At the DFT-HSE06 level, alpha-molybdenum ditelluride (-0.5% uniaxial deformation along [0001]) shows a calculated direct band gap of 1.406 eV. When unstrained MoTe2 (P63/mmc) is measured, the smallest direct gap is 1.06 eV (spectroscopic ellipsometry). At the AK13 level, Cd3Zn2Se4Te in Cm shows a calculated direct band gap of 1.924 eV. According to GW (G0W0 from r2SCAN), AgHg2AlTe4 in I-42m (at 3 GPa) has a calculated direct band gap of 1.160 eV. According to DFT-HSE06, CsRbZnSe in F-43m has a calculated direct band gap of 2.635 eV. According to PBEsol+D3(BJ), chalcopyrite ZnGeAs2 in I-42d has a calculated direct band gap of 0.348 eV. When it is measured, the band gap is 1.15 eV. At the PBE0 level, ScAgS2 in P-3m1 shows a calculated direct band gap of 3.002 eV. According to DFT-r2SCAN, BeGaAlSe4 in I-4 (+1.6% biaxial strain in the (001) plane) has a calculated direct band gap of 2.200 eV. According to DFT-PBEsol, Mg6ZnO7 in I4/mmm (+1.6% (110) biaxial strain) has a calculated direct band gap of 3.467 eV. According to DD-r2SCANH, beta-silicon nitride in P6_3/m (-2% uniaxial deformation along [0001]) has a calculated direct band gap of 7.479 eV. In experiments on unstrained Si3N4 (γ, spinel, Fd-3m), the band gap is 5.05 eV (direct). According to r2SCAN+rVV10, HfSeTe in P3m1 (remark: doubtful: the gap is so narrow that the bands may be crossed or inverted) has a calculated direct band gap of 0.953 eV. At the MS-B86bl level, 2H delafossite copper aluminum oxide (-4.5% strain along [1-100], no Poisson relaxation) shows a calculated direct band gap of 2.422 eV. At the DFT-HSE06 level, ordered AlP0.25As0.75 in R3m (at 6 GPa) shows a calculated direct band gap of 2.928 eV. At the vdW-DF-C09 level, BaInSnH in P3m1 shows a calculated direct band gap of 0.388 eV. At the DFT-HSE06 level, KRhS2 in P-3m1 shows a calculated direct band gap of 2.504 eV. According to DFT-r2SCAN, pyrite iron disulfide (at 5 GPa) has a calculated direct band gap of 0.929 eV. At the DD-PBE0 level, spinel cadmium aluminate shows a calculated direct band gap of 5.633 eV.